Calculations on KHg2BSe2S2 [Pmn2_1] (on the lattice of AgHg2BSe2S2) with GGA-PBEsol yield a mean distance to the nearest neighbour of 2.198 Å and a mean distance from the K site to its 4 nearest neighbours of 2.936 Å.
With MEAM (force field), we obtain for A15 Ti3Pt (+2% biaxial strain in the (111) plane) a volume of 16.7 Å³ per atom. Measurements on unstrained Ti3Pt (Pm-3n) find a volume of 15.91 Å³/atom (diffraction).
With r²SCAN, we obtain for Li2BiAsO6 [C2] a mean distance from Li to its 4 nearest neighbours of 2.007 Å.
Calculations on K3AgBr2 [I4/mmm] with MACE-MPA-0 (machine-learned potential) yield a shear modulus (Hill average) of 5.49 GPa, a Young's modulus (Hill average) of 14.13 GPa, an elastic constant C11 of 20.17 GPa, an elastic constant C12 of 11.71 GPa, an elastic constant C13 of 4.40 GPa and an elastic constant C33 of 19.08 GPa.
Calculations on CuAl [P4_2/mmc] (on the lattice of AgAl) with GGA-PBEsol yield a density of states within about 0.2 eV of the Fermi level of 0.319 states/eV per atom.
With r²SCAN, we obtain for Cd3Zn3S5Se [P3m1] a lowest optical phonon at the zone centre (negative if imaginary) of 27.06 cm⁻¹, a mean electronic relative permittivity of 5.636 and a long-wavelength refractive index (mean over directions) of 2.374.
Calculations on ZrTiTe4 [P2/m] with HSE06+D3(BJ) yield a calculated band gap of 0.00 eV.
With GGA-PBEsol, we obtain for Y6AlSn [P4/mmm] a volume of 26.5 Å³ per atom.
With HSE, we obtain for BaIrNiAs2 [I-4m2] an energy of formation of -0.68 eV per atom.
With MS-B86bl, we obtain for ordered ZrAsTe0.5Se0.5 [Imm2] a calculated band gap of 0.00 eV.
With RPA@r2SCAN, we obtain for CuGePO [R3m] an energy of formation of -0.53 eV per atom.
With BEEF-vdW, we obtain for ZrIrCoAl [F-43m] (+2.4% biaxial strain in the (001) plane) (remark: without LO-TO splitting) a top optical phonon of 292 cm⁻¹.
Calculations on MgGe2 [R-3m] with r2SCAN+SOC yield a calculated band gap of 0.00 eV.
Calculations on Ba2CuAgGe6 [Amm2] with r²SCAN yield a calculated band gap of 0.00 eV.
Calculations on ordered W0.4Mo0.6C [P-6m2] with HSE yield a calculated band gap of 0.00 eV.
With r²SCAN, we obtain for ZrAuZn4 [P6/mmm] (+1.6% biaxial strain in the (11-20) plane, other dimensions held) a lowest optical phonon at the zone centre (negative if imaginary) of 60.89 cm⁻¹.
With TASK, we obtain for ordered Na0.5Li0.5BeSb [P-3m1] a hole mass (harmonic mean over directions) of 0.307 m_e.
With HSE, we obtain for W2AlSb3 [P-4m2] (remark: doubtful: it includes the strain energy of another functional's geometry) an energy of formation of 0.33 eV per atom.
With LDA, we obtain for Cr3Al [Pm-3n] (on the lattice of Cr3Si) a density of states within about 0.2 eV of the Fermi level of 0.658 states/eV per atom and a largest spin moment on one atom of 0.000 μB.
With rVV10, we obtain for SnPt2S2Te3Se [Cm] a longitudinal speed of sound in a polycrystal of 3.175 km/s, a transverse speed of sound in a polycrystal of 1.792 km/s and an elastic Debye temperature of 202.9 K.
Calculations on CaAg2SiSe3S [P1] with r²SCAN yield a volume of 23.8 Å³ per atom.
Calculations on SrHOI [P6_3mc] (-2% biaxial strain in the (0001) plane) with HSE yield a calculated smallest direct gap of 4.524 eV.
Calculations on Zn2HfO4 [Fd-3m] with HSE06+BSE yield a refractive index at 589 nm with excitons of 2.046.
With r²SCAN, we obtain for ordered Cs1.5K0.5AuAs0.5P0.5 [Pm] a volume of 34.6 Å³ per atom.
With HSE, we obtain for InZn4Al2 [C2/m] a calculated band gap of 0.00 eV.
Calculations on BaMg3Te4 [P4/mmm] with GGA-PBEsol yield an energy of formation of -0.92 eV per atom.
With mTASK, we obtain for SrCaPCl [P3m1] (remark: doubtful) a hole mass (harmonic mean over directions) of 1.594 m_e.
Calculations on In4N2PAs [I-4] with PBE0 yield a calculated smallest direct gap of 0.888 eV.
Calculations on Sr4CaTe5 [I4/mmm] with HSE yield a calculated smallest direct gap of 2.515 eV.
With GGA-PBEsol, we obtain for LiZnN [F-43m] a lowest optical phonon at the zone centre (negative if imaginary) of 342.7 cm⁻¹, a mean lattice thermal conductivity at 300 K of 15.40 W/(m K) and a mean lattice thermal conductivity at 300 K with a single isotope of each element of 18.36 W/(m K).
With EAM (force field), we obtain for TaNi2Al [Fm-3m] (+1% biaxial strain in the (001) plane) a volume of 13.7 Å³ per atom.
With revTPSS, we obtain for SrNiCuSi [P6_3mc] (remark: doubtful: it includes the strain energy of another functional's geometry) an energy of formation of -0.36 eV per atom.